{"compound": "Si5Ge7", "space_group": "Cm", "method": "MACE-MPA-0 (machine-learned potential)", "remark": "without LO-TO splitting", "ω_max(Γ) [cm^-1]": 416}
{"compound": "cinnabar mercury telluride", "space_group": "P3₁21, no. 152", "system": "at a pressure of 1 GPa", "method": "MACE-MPA-0 (machine-learned potential)", "remark": "without LO-TO splitting", "ω_max(Γ) [cm^-1]": 164, "experimental value": "HgTe (zinc blende, F-43m): highest zone-centre phonon 116 cm⁻¹ (film, 1.5 K, resonant Raman scattering)"}
{"compound": "trigonal Te", "space_group": "P3121", "system": "+0.75% uniaxial strain along [1-100]", "method": "GGA-PBEsol", "remark": "without LO-TO splitting", "ω_max(Γ) [cm^-1]": 126, "experimental value": "unstrained Te (hexagonal (trigonal) tellurium, P3121): highest zone-centre phonon 141.1 cm⁻¹ (Raman)"}
{"compound": "NaZn₂Al₂", "space_group": "I4/mmm, no. 139", "method": "PET-OMat-S (machine-learned potential)", "remark": "without LO-TO splitting", "ω_max(Γ) [cm^-1]": 339}
{"compound": "strontium hexaboride (SrB₆)", "space_group": "Pm-3m, no. 221", "method": "CHGNet 0.3.0 (machine-learned potential)", "remark": "without LO-TO splitting", "ω_max(Γ) [cm^-1]": 1080}
{"compound": "lanthanum yttrium oxide (LaYO₃)", "space_group": "P2₁/m, no. 11", "method": "GGA-PBEsol", "remark": "without LO-TO splitting", "ω_max(Γ) [cm^-1]": 543}
{"compound": "In₂Al₃P₂As₃", "space_group": "R3m, no. 160", "method": "r²SCAN", "remark": "without LO-TO splitting", "ω_max(Γ) [cm^-1]": 434}
{"compound": "SiGe", "space_group": "Pmna", "system": "+3% shear strain between [100] and [010]", "method": "MACE-MPA-0 (machine-learned potential)", "remark": "without LO-TO splitting", "ω_max(Γ) [cm^-1]": 419, "experimental value": "Si0.5Ge0.5 (diamond-type random alloy, Fd-3m): highest zone-centre phonon 490 cm⁻¹ (film, 300 K, Raman scattering)"}